## rock-salt indium phosphide, +0.8% uniaxial strain parallel to [110]
PET-OMAD-S (machine-learned potential) results
atomic volume: 20.4 Å3/atom
experiment: unstrained InP (F-43m): volume = 25.27 Å³/atom (diffraction)

## monoclinic C20H14N2S6 in P21/c, monoclinic, external pressure of 3 GPa
PET-MAD-S 1.6+D3(BJ) (machine-learned potential) results
remark: without LO-TO splitting
highest Γ-point phonon frequency: 3207 1/cm

## tetragonal Zn2GePbP4 in I-4, tetragonal
DFT-HSE06 results
calculated VBM–CBM gap: 1.09 eV

## Fe2Pd3Ni3 in Pm, -1.5% biaxial strain in the (001) plane
PET-OMat-S (machine-learned potential) results
E(ε) − E(0): 5.830 meV per atom
average in-plane stress (tensile positive): -4.905 GPa